First-principles data

CHGNet 0.3.0 (machine-learned potential) gives β-silicon nitride [P63/m, #176] a volume of 10.6 Å³ per atom. Measurements on Si3N4 (P63/m) find a volume of 10.39 Å³/atom (200 K, diffraction).